Calculated properties

When a (001)-cut slab of MgSe₃Y₂ (ca. 9 Å thick, in the ordered crystal's own setting, outermost Y sites occupied by Dy) is calculated with DFT-LDA, the near-Fermi-level density of states (DOS, window half-width ≈ 0.2 eV) is 5.901 states/eV per atom, the spin polarization near the Fermi level is -93.76 % and the highest spin magnetic moment among all atomic sites is 4.433 μB.
We ran GGA-PBEsol on Rb2InBiI6 [R3] (remark: doubtful) and found that its average ε_∞ is 7.375 and its static refractive index n(0) averaged over directions is 2.716.
When Cr₂N₂TiW(110) [P4mm, tetragonal] (8.3 Å thick layer) is calculated with HSE, the calculated energy gap is 0.0 eV.
When Al₂Cu₇Pd₂Sn [Imm2, orthorhombic] is calculated with BEEF-vdW (remark: doubtful: it includes the strain energy of another functional's geometry), the energy of mixing ΔE_mix (reference states: Pd₂Cu₇Sn₃ and Pd₂Cu₇Al₃, both in space group Imm2) is 7.109 meV atom⁻¹.
When Sb substituting for Cu in CuO [P42/mmc] (1 in 16) is calculated with r²SCAN, the unit-cell parameter a is 2.931 Å, the cell length c is 5.170 Å, the average distance from the dopant site to its 4 nearest neighbors is 2.098 Å and the lattice volume change on a per-atom basis is 3.427 %.
We ran HSE on a tantalum-on-zirconium substitution in BaO₃Zr [I4/mcm, tetragonal] (1 in every 8 substituted) and found that its calculated widest band gap in the vicinity of the Fermi level is 4.455 eV and its calculated energy gap between occupied and unoccupied states is 0.000 eV. Experimentally, undoped BaO3Zr (perovskite, Pm-3m) has a band gap of 5.0 eV (powder, optical spectroscopy).
When AgAlS2 [Pna21] is calculated with r²SCAN+D4, the average volume per atom is 21 Å^3/atom. Experiment gives AgAlS2 (P3m1) a volume of 18.14 Å³/atom (diffraction).
When B₂Ta₂W(100) [P4/mbm, tetragonal] (9.1 Å thick layer) is calculated with GGA-PBEsol, the near-Fermi-level density of states (DOS, window half-width ≈ 0.2 eV) is 0.519 states/eV per atom.
We ran optPBE-vdW on an arsenic-on-phosphorus substitution in MgP₂Pd₅Sr [P4/mmm, tetragonal] (1 in every 8 substituted) and found that its energy of substitution is 0.4 eV.
We ran GGA-PBEsol on Co₈W [I4/mmm, tetragonal] and found that its average volume per atom is 11 Å^3/atom.
When a niobium-on-scandium substitution in Ru₄ScZr₃ [R-3m, rhombohedral] (1 in every 4 substituted) is calculated with GGA-PBEsol, the energy of substitution is 0.7 eV.
When a neutral native oxygen interstitial in As₃Ca₄La₂O₂ [I4/mmm, tetragonal] (44-atom simulation cell, with respect to the elemental phases) is calculated with vdW-DF-C09 (remark: doubtful: it includes the strain energy of another functional's geometry), the E_f is -5.4 eV.
When the (110) surface of PtPdZn4 [C2/m] (13.4 Å film) is calculated with r²SCAN, the WF is 4.3 eV.
We ran GGA-PBEsol on MgNbZn₂(110) [P4/mmm, tetragonal] (4.1 Å thick layer) and found that its surface energy σ is 1.4 J m-2.
When Cs substituting for Ba in BaCa3Ir [R-3m] (1 in 7) is calculated with HSE (remark: doubtful: it includes the strain energy of another functional's geometry), the energy of substitution is 0.6 eV.
When a neutral oxygen vacancy (next to 2 Fe) in Fe₂GaO₉Sr₃ [P-3m1, trigonal] (45-site supercell) is calculated with r²SCAN, the mean outward displacement of first-shell atoms from the defect site is 0.099 Å and the maximum displacement of a host atom from its unrelaxed position is 0.252 Å.
When HfMgPdZr(110) [P4mm, tetragonal] (9.2 Å thick layer) is calculated with GGA-PBEsol, the surface energy σ is 1.7 J m-2.
When a gold-on-zinc substitution in AlCaZn [C2/m, monoclinic] (1 in every 12 substituted) is calculated with HSE, the near-Fermi-level density of states (DOS, window half-width ≈ 0.4 eV) is 0.397 states/eV per atom.
When a lanthanum-on-scandium substitution in Ga₃RhSc₃Si₂ [P31m, trigonal] (1 in every 9 substituted) is calculated with GGA-PBEsol, the energy of substitution is 0.9 eV.
When a neutral Sn-on-Ag antisite (10-fold site) in Ag12In6Sn [R-3] (38-atom cell, from the pure elements) is calculated with MACE-MPA-0 (machine-learned potential), the E_f is 0.2 eV.
When a neutral niobium vacancy in LaNbSi₃ [P6₃/mmc, hexagonal] (30-site supercell) is calculated with r²SCAN, the near-Fermi-level density of states (DOS, window half-width ≈ 0.4 eV) is 0.398 states/eV per atom.
We ran GGA-PBEsol on SiTi(010) [Cmmm, orthorhombic] (6.2 Å thick layer) and found that its near-Fermi-level density of states (DOS, window half-width ≈ 0.2 eV) is 0.780 states/eV per atom.
We ran HSE on Mg substituting for Sc in Sc2Ni3Zn [P63/mmc] (1 in 12) (remark: doubtful: it includes the strain energy of another functional's geometry) and found that its energy of substitution is 0.4 eV.
When a cadmium-on-gallium substitution (site 3 of 3) in ordered Ga₀.₇₅Al₀.₂₅As [P2₁, monoclinic] (1 in every 12 substituted) is calculated with MACE-MPA-0 (machine-learned potential), the energy of substitution is 0.5 eV.
When Sr substituting for Ba (6-fold site) in Ba3MoO6 [C2/m] (1 in 12) is calculated with GGA-PBEsol, the energy of substitution is -0.7 eV.
When a neutral Ni vacancy (next to 8 Al and 6 Ni) in Ni3CuAl2 [P4/mmm] (24-atom cell) is calculated with HSE (remark: doubtful: the average over energy may be far from the value at the Fermi level itself, and can even change the other way), the near-Fermi-level density of states (DOS, window half-width ≈ 0.4 eV) is 0.312 states/eV per atom.
We ran r²SCAN on InMg₂N(11-20) [P6₃/mmc, hexagonal] (8.0 Å thick layer) and found that its surface energy σ is 1.2 J m-2.
We ran GGA-PBEsol on a neutral calcium vacancy in CaCu₂Sr₂ [P4/mbm, tetragonal] (30-atom simulation cell, with respect to the elemental phases) and found that its E_f is 0.8 eV.
When ordered GaSe₀.₇₅S₀.₂₅ [Pmc2₁, orthorhombic] is calculated with PET-OMat-S+D3(BJ) (machine-learned potential), the ΔE_f is -0.6 eV/atom.
When the (10-10) surface of Mg6MnGa2 [P-62m] (13.9 Å film) is calculated with DFT-LDA (remark: not the ground state; doubtful), the spin polarization near the Fermi level is -41.16 %.
We ran GGA-PBEsol on the (11-20) surface of Pt3Ni [R-3m] (4.1 Å film) and found that its net magnetic moment μ is 0.6 μB per atom.
We ran HSE on a platinum-on-gold substitution in AuGeLaZn₂ [I4mm, tetragonal] (1 in every 5 substituted) and found that its near-Fermi-level density of states (DOS, window half-width ≈ 0.4 eV) is 0.318 states/eV per atom.